Computed values

According to HSE, orthorhombic Pb₃SnSeTe₂S (space group Pmm2, orthorhombic) ((001) in-plane biaxial strain of -1.6%) (remark: doubtful: the cell may not be fully relaxed) has an atomic volume of 30.1 Å³ per atom. At the GGA-PBEsol level, rhombohedral Ge₄S₂SeTe (space group R3m, rhombohedral) (R3m site ordering, fraction of unlike pairs = 30%) (remark: doubtful: it relaxed to a cell whose proportions differ from the given one's by over 8%) shows an atomic volume of 21.6 Å³ per atom. According to SevenNet-0 (machine-learned potential), triclinic PdPt₃Si₄ (space group P1̄, triclinic) (-4.5% [100] uniaxial strain) has an atomic volume of 15.2 Å³ per atom. According to GFN1-xTB (tight binding), In4P3Bi (space group I-42m) has an atomic volume of 29.9 Å³ per atom. According to PET-OMat-S+D3(BJ) (machine-learned potential), beta-acetonitrile (C₂H₃N) (3 GPa) has an atomic volume of 8.2 Å³ per atom. As measured, C2H3N (Cmc21) at ambient pressure has a volume of 10.74 Å³/atom (206 K, diffraction). At the PET-OMat-S (machine-learned potential) level, orthorhombic Ag₂PdSe₂ (space group Cmc2₁, orthorhombic) shows an atomic volume of 21.4 Å³ per atom. At the rVV10 level, orthorhombic CS₂ (space group Cmce, orthorhombic) shows an atomic volume of 24.6 Å³ per atom. According to r²SCAN, Sn2Cd3Te5 (space group R-3m) has an atomic volume of 29.7 Å³ per atom. According to MS2, tetragonal Zr₃Au₂In (space group P4/mmm, tetragonal) (+2% [001] uniaxial strain) has an atomic volume of 20.0 Å³ per atom. At the GFN1-xTB (tight binding) level, rhombohedral Bi₃SbSeTe₅ (space group R3m, rhombohedral) (0.5 GPa) shows an atomic volume of 29.1 Å³ per atom. According to r²SCAN, orthorhombic Ba₂ZnO₃ (space group Immm, orthorhombic) (+1% [100] uniaxial strain) has an atomic volume of 17.7 Å³ per atom. Experimentally, unstrained Ba2ZnO3 (C2/c) has a volume of 17.36 Å³/atom (diffraction). At the PET-OMAD-S (machine-learned potential) level, Li2Se (space group Pn-3m) shows an atomic volume of 26.9 Å³ per atom. In the lab, Li2Se (Fm-3m) shows a volume of 18.05 Å³/atom (diffraction). According to rigid-ion Morse (force field), spinel Ni₂GeO₄ (-3% [110] uniaxial strain) has an atomic volume of 10.0 Å³ per atom. According to GGA-PBEsol, monoclinic AlBiO₃ (space group C2/m, monoclinic) has an atomic volume of 12.1 Å³ per atom. According to GGA-PBEsol, CuZnS2O8 (space group C2/m) (+1.5% biaxial strain in the (001) plane) has an atomic volume of 11.3 Å³ per atom. At the rev-vdW-DF2 level, trigonal ordered SnS₁.₅Se₀.₅ (space group P3m1, trigonal) ((0001) in-plane biaxial strain of +2%) shows an atomic volume of 24.4 Å³ per atom. At the r²SCAN level, rhombohedral TaNb₅C₆ (space group R32, rhombohedral) shows an atomic volume of 13.1 Å³ per atom. According to GGA-PBEsol, cubic SmCuO₃ (space group Pm3̄m, cubic) has an atomic volume of 10.7 Å³ per atom. At the CHGNet 0.3.0 (machine-learned potential) level, Cr3Mo3Si2 (space group R-3) shows an atomic volume of 13.4 Å³ per atom. According to SevenNet-0 (machine-learned potential), rhombohedral ZnSiO₃ (space group R3c, rhombohedral) has an atomic volume of 8.7 Å³ per atom. As measured, ZnSiO3 (C2/c) has a volume of 11.05 Å³/atom (diffraction). According to rev-vdW-DF2, rhombohedral ZnGa₂Se₄ (space group R3m, rhombohedral) has an atomic volume of 23.7 Å³ per atom. According to r²SCAN, triclinic RuIrNi₃Al₅ (space group P1, triclinic) has an atomic volume of 13.5 Å³ per atom. At the GGA-PBEsol level, tetragonal Pd₁₀AlGaAs₂ (space group I4/mmm, tetragonal) shows an atomic volume of 15.1 Å³ per atom. At the r²SCAN level, ZnAl4As4S (space group R3m) shows an atomic volume of 22.3 Å³ per atom. According to rVV10, C21H12OSe2 (space group P2/c) (remark: doubtful: the cells may differ in a second way, such as a distortion that only some of them made, so their differences needn't come from the stated change) has an atomic volume of 10.6 Å³ per atom. According to rMS-RPBEl, monoclinic InAl₄BAs₆ (space group Cm, monoclinic) has an atomic volume of 22.7 Å³ per atom. According to r²SCAN, rhombohedral Ba₆Ni₅O₁₅ (space group R32, rhombohedral) has an atomic volume of 13.9 Å³ per atom. At the SevenNet-0 (machine-learned potential) level, tetragonal Ti₅Fe₄Ir (space group P4/mmm, tetragonal) shows an atomic volume of 13.4 Å³ per atom. According to GGA-PBEsol, rhombohedral Mg₂YAsO₆ (space group R3, rhombohedral) (R3 site ordering, fraction of unlike pairs = 46%) has an atomic volume of 10.5 Å³ per atom. At the HSE level, hexagonal CaIrO₃ (space group P6₃22, hexagonal) shows an atomic volume of 13.5 Å³ per atom. Experimentally, CaIrO3 (Cmcm) has a volume of 11.31 Å³/atom (293 K, diffraction). According to PET-OMat-S (machine-learned potential), orthorhombic Hf₂ZrMoN₂ (space group Amm2, orthorhombic) has an atomic volume of 14.8 Å³ per atom. At the MACE-MPA-0 (machine-learned potential) level, rhombohedral ZnPtF₆ (space group R3̄, rhombohedral) shows an atomic volume of 13.5 Å³ per atom. As measured, it has a volume of 12.37 Å³/atom (diffraction).